With GW (G0W0@PBE), we obtain for orthorhombic SnS in Pnma, #62 (remark: doubtful: the k-points may have missed a band edge, or a crossing of bands) a computed smallest direct gap of 1.124 eV. When it is measured, the smallest direct gap is 1.3 eV (orthorhombic, bulk).

With HSE06@PBE, we obtain for 2H-SiC in P63mc (at 12 GPa, started as wurtzite) a computed smallest direct gap of 5.195 eV. Experiment gives SiC (cubic, F-43m) at ambient pressure a smallest direct gap of 6.0 eV (300 K).

Calculations on orthorhombic ordered Al0.5Ga0.5BN2 in Amm2, #38 with DFT-LDA yield a computed smallest direct gap of 3.165 eV.

With HSE06@PBE, we obtain for hexagonal BN a computed smallest direct gap of 4.841 eV. As measured, BN (hexagonal (layered), P63/mmc) has a smallest direct gap of 6.42 eV (film, 300 K, photocurrent excitation spectroscopy).

Calculations on rhombohedral ordered Sn0.25Si0.75O2 in R3m, #160 with DFT (PBEsol) yield a computed smallest direct gap of 3.339 eV.

With GLLB-SC, we obtain for rhombohedral GeC in R-3m, #166 (pressure: 4.5 GPa) a computed smallest direct gap of 1.456 eV.

Calculations on trigonal Mg2ZnO3 in P-3m1, #164 with BLYP+D3 yield a computed smallest direct gap of 2.687 eV.

Calculations on CdZnO2 in P3m1 (-3% uniaxial strain along [0001], other dimensions held) with HSE06 hybrid DFT yield a computed smallest direct gap of 1.226 eV.

With HSE06@PBE, we obtain for tetragonal SnS2 in I-42d, #122 (-1.2% biaxial strain parallel to (001)) a computed smallest direct gap of 2.832 eV. Measurements on unstrained SnS2 (CdI2 type (C6), P-3m1) find a smallest direct gap of 2.88 eV (direct transition, optical absorption).

With DFT (PBEsol), we obtain for orthorhombic ordered In0.25Ga0.5Al0.25P in Amm2, #38 (-1% biaxial strain parallel to (100)) a computed smallest direct gap of 1.309 eV.

Calculations on Ta2O5 in I4/mmm with DFT (PBE) yield a computed smallest direct gap of 1.740 eV. Experiment gives Ta2O5 (Amm2) a band gap of 4.0 eV (powder, diffuse reflectance).

With DFT (PBE), we obtain for orthorhombic perovskite CsPbBr3 a computed smallest direct gap of 2.996 eV.

Calculations on an isolated sheet of Bi2Te3 with DFT (PBEsol) yield a computed smallest direct gap of 1.253 eV.

Calculations on Cs2LiAlI6 in P4/mmm with DFT (PBE) (remark: doubtful: the gap is so narrow that the bands may be crossed or inverted) yield a computed smallest direct gap of 0.544 eV.

Calculations on tetragonal ordered GeZr0.5Ti0.5O3 in I4mm, #107 with revPBE yield a computed smallest direct gap of 2.755 eV.

With HSE06@PBE, we obtain for orthorhombic Mg2CdSe2S in Cmc21, #36 a computed smallest direct gap of 3.044 eV.